DFT results

formula & space group & experimental value & method & remark & result \\
\hline
SrCuZnF7 & P2_1/c & - & r2SCAN+U & - & maximum local magnetic moment 1.21 μB; spontaneous magnetization 0.00 T; energy gain of the FM state over the most stable alternative spin configuration -2 meV per magnetic atom \\
Mn2TiS4 & Cm & - & r²SCAN & - & maximum local magnetic moment 4.09 μB; spontaneous magnetization 0.00 T; magnitude of the spin polarisation P at the Fermi energy 96 %; energy gain of the FM state over the most stable alternative spin configuration -103 meV per magnetic atom \\
RuSb2O6 & P4_2/mnm & - & r²SCAN & the magnetic order is undecided & maximum local magnetic moment 0.14 μB; spontaneous magnetization 0.02 T; magnitude of the spin polarisation P at the Fermi energy 86 % \\
Hf2Fe3Al & R-3m & - & r²SCAN & - & maximum local magnetic moment 2.18 μB; spontaneous magnetization 0.56 T; magnitude of the spin polarisation P at the Fermi energy 12 % \\
ScNbSi & P4/nmm & - & r²SCAN & the magnetic order is undecided & maximum local magnetic moment 0.25 μB; spontaneous magnetization 0.12 T; magnitude of the spin polarisation P at the Fermi energy 16 %; energy gain of the FM state over the most stable alternative spin configuration 3 meV per magnetic atom \\
V3MoO6 & R3 & - & r2SCAN+rVV10 & - & maximum local magnetic moment 1.47 μB; spontaneous magnetization 0.00 T \\
FePt5Ga2 & Cmmm & - & r²SCAN & - & maximum local magnetic moment 3.35 μB; spontaneous magnetization 0.00 T; magnitude of the spin polarisation P at the Fermi energy 0.00 %; energy gain of the FM state over the most stable alternative spin configuration -7 meV per magnetic atom \\
ScTaGe & I4/mmm & - & r²SCAN & the magnetic order is undecided & maximum local magnetic moment 0.18 μB; spontaneous magnetization 0.00 T; magnitude of the spin polarisation P at the Fermi energy 0.00 %; energy gain of the FM state over the most stable alternative spin configuration -3 meV per magnetic atom \\
Fe20Al3B6 & Fm-3m & - & r²SCAN & - & maximum local magnetic moment 2.60 μB; spontaneous magnetization 1.82 T; magnitude of the spin polarisation P at the Fermi energy 29 %; energy gain of the FM state over the most stable alternative spin configuration 158 meV per magnetic atom \\
ScFeGe & P-62m & ordered moment = 0.53 μB (hexagonal Fe2P-type, single crystal, for Fe, 4 K, single-crystal neutron diffraction) & r²SCAN & - & maximum local magnetic moment 2.79 μB; spontaneous magnetization 0.00 T; magnitude of the spin polarisation P at the Fermi energy 0.00 %; energy gain of the FM state over the most stable alternative spin configuration -9 meV per magnetic atom \\
Ti4In3 & I4/mmm & - & r²SCAN & - & maximum local magnetic moment 1.11 μB; spontaneous magnetization 0.00 T; magnitude of the spin polarisation P at the Fermi energy 0.00 %; energy gain of the FM state over the most stable alternative spin configuration -20 meV per magnetic atom \\
K3NaRu2O8 & C2/c & - & r²SCAN & - & maximum local magnetic moment 0.79 μB; spontaneous magnetization 0.00 T; energy gain of the FM state over the most stable alternative spin configuration -7 meV per magnetic atom \\